{"compound": "Zn3CdS2Se2", "space_group": "#6", "method": "PBE", "remark": "doubtful", "orientationally averaged electronic relative permittivity ε_r,∞": 6.930, "directionally averaged long-wavelength refractive index": 2.632}
{"compound": "Zr2GeSi3O12", "space_group": "#3", "method": "r2SCAN", "orientationally averaged electronic relative permittivity ε_r,∞": 2.783, "directionally averaged long-wavelength refractive index": 1.668}
{"compound": "orthorhombic NaH2N", "method": "PBE+D3(BJ)", "orientationally averaged electronic relative permittivity ε_r,∞": 2.563, "directionally averaged long-wavelength refractive index": 1.601}
{"compound": "Y2InGaO6", "space_group": "R3", "method": "PBEsol", "orientationally averaged electronic relative permittivity ε_r,∞": 4.489, "directionally averaged long-wavelength refractive index": 2.119, "n_e − n_o": -0.072}
{"compound": "Rb2PtC2", "space_group": "#164", "method": "PBE", "remark": "doubtful", "orientationally averaged electronic relative permittivity ε_r,∞": 6.943, "directionally averaged long-wavelength refractive index": 2.635}
{"compound": "TiSi2O6", "space_group": "#21", "method": "PBEsol", "orientationally averaged electronic relative permittivity ε_r,∞": 2.766}
{"compound": "CdMg3Te4", "space_group": "Pm", "method": "PBEsol", "orientationally averaged electronic relative permittivity ε_r,∞": 6.199, "directionally averaged long-wavelength refractive index": 2.490}
{"compound": "Mg2Zr3O8", "space_group": "#186", "method": "PBE", "orientationally averaged electronic relative permittivity ε_r,∞": 4.059, "directionally averaged long-wavelength refractive index": 2.015}
{"compound": "Cd2SeS", "space_group": "P-4m2", "method": "PBEsol", "remark": "doubtful", "orientationally averaged electronic relative permittivity ε_r,∞": 8.142}
{"compound": "Cs3Sr2PbCl9", "space_group": "P-3m1", "method": "PBEsol", "orientationally averaged electronic relative permittivity ε_r,∞": 2.868, "directionally averaged long-wavelength refractive index": 1.694, "n_e − n_o": -0.006}
{"compound": "AcOCl", "space_group": "P4/nmm", "method": "PBEsol", "orientationally averaged electronic relative permittivity ε_r,∞": 4.171, "directionally averaged long-wavelength refractive index": 2.042, "n_e − n_o": -0.031}
{"compound": "Mg3ZnSe4", "space_group": "#215", "method": "PBE", "orientationally averaged electronic relative permittivity ε_r,∞": 5.199, "directionally averaged long-wavelength refractive index": 2.280, "n_e − n_o": 0.000}
{"compound": "Sr2CaGa3Ge3H3", "space_group": "#146", "method": "PBEsol", "remark": "doubtful", "orientationally averaged electronic relative permittivity ε_r,∞": 16.72, "directionally averaged long-wavelength refractive index": 4.090}
{"compound": "MgAlInS4", "space_group": "#74", "method": "PBE", "orientationally averaged electronic relative permittivity ε_r,∞": 5.986}
{"compound": "GaAl5As5P", "space_group": "#25", "method": "PBE", "orientationally averaged electronic relative permittivity ε_r,∞": 9.934, "directionally averaged long-wavelength refractive index": 3.152}
{"compound": "Si3GeC4", "space_group": "#215", "method": "PBE", "orientationally averaged electronic relative permittivity ε_r,∞": 7.338, "directionally averaged long-wavelength refractive index": 2.709, "n_e − n_o": 0.000}
{"compound": "Na2SeO4", "space_group": "#70", "method": "PBEsol", "orientationally averaged electronic relative permittivity ε_r,∞": 2.516, "directionally averaged long-wavelength refractive index": 1.586, "lab value": "refractive index = 1.52 (powder, at 589 nm, middle principal value, grain immersion)"}
{"compound": "ZnSnO3", "space_group": "#12", "method": "PBE", "remark": "doubtful", "orientationally averaged electronic relative permittivity ε_r,∞": 5.148}
{"compound": "Cd2TiSnO6", "space_group": "#146", "method": "PBEsol", "orientationally averaged electronic relative permittivity ε_r,∞": 5.424, "directionally averaged long-wavelength refractive index": 2.329, "n_e − n_o": -0.139}
{"compound": "NaLiTa2O6", "space_group": "#146", "method": "r2SCAN+D3(BJ)", "orientationally averaged electronic relative permittivity ε_r,∞": 3.711, "directionally averaged long-wavelength refractive index": 1.926, "n_e − n_o": -0.321}
{"compound": "AlIn2Ga3N6", "space_group": "C2/m", "method": "PBE", "remark": "doubtful", "orientationally averaged electronic relative permittivity ε_r,∞": 8.774, "directionally averaged long-wavelength refractive index": 2.962}
{"compound": "rock-salt NaBr", "method": "PBE", "orientationally averaged electronic relative permittivity ε_r,∞": 2.884, "directionally averaged long-wavelength refractive index": 1.698, "n_e − n_o": 0.000, "lab value": "electronic permittivity = 2.64 (low temperature), refractive index = 1.62 (rocksalt, single crystal)"}
{"compound": "calcite-type CdCO3", "method": "PBEsol", "orientationally averaged electronic relative permittivity ε_r,∞": 3.387}
{"compound": "Sc3InAlGaN6", "space_group": "#8", "method": "r2SCAN", "orientationally averaged electronic relative permittivity ε_r,∞": 8.020, "directionally averaged long-wavelength refractive index": 2.832}
{"compound": "ceria (CeO2)", "space_group": "#225", "method": "PBE", "orientationally averaged electronic relative permittivity ε_r,∞": 7.957, "directionally averaged long-wavelength refractive index": 2.821, "n_e − n_o": 0.000, "lab value": "electronic permittivity = 5.31 (fluorite), refractive index = 2.4"}
{"compound": "BaSrTi2O6", "space_group": "#160", "method": "PBE", "orientationally averaged electronic relative permittivity ε_r,∞": 5.753, "directionally averaged long-wavelength refractive index": 2.398, "n_e − n_o": -0.101, "lab value": "Ba0.5Sr0.5TiO3 (alloy, Pm-3m): electronic permittivity = 5.48 (298 K, square of refractive index, film deposited at 50% OMR, refractive index squared), refractive index = 2.45 (film, at 470 nm, 298 K)"}
{"compound": "Mg2TiSnO6", "space_group": "#146", "method": "PBEsol", "orientationally averaged electronic relative permittivity ε_r,∞": 4.393, "directionally averaged long-wavelength refractive index": 2.096, "n_e − n_o": -0.214}
{"compound": "Au3NbSeS3", "space_group": "#160", "method": "PBE", "remark": "doubtful", "orientationally averaged electronic relative permittivity ε_r,∞": 7.641}
{"compound": "MgZn4S5", "space_group": "#44", "method": "PBEsol", "orientationally averaged electronic relative permittivity ε_r,∞": 5.652, "directionally averaged long-wavelength refractive index": 2.377}
{"compound": "Cd3Br5Cl", "space_group": "#8", "method": "PBE+D3(BJ)", "orientationally averaged electronic relative permittivity ε_r,∞": 4.019, "directionally averaged long-wavelength refractive index": 2.005}
{"compound": "Lu2SO2", "space_group": "#46", "method": "r2SCAN+D3(BJ)", "orientationally averaged electronic relative permittivity ε_r,∞": 4.870, "directionally averaged long-wavelength refractive index": 2.207}
{"compound": "Al4AsSb3", "space_group": "#215", "method": "PBE+D3(BJ)", "remark": "doubtful", "orientationally averaged electronic relative permittivity ε_r,∞": 11.45, "directionally averaged long-wavelength refractive index": 3.384}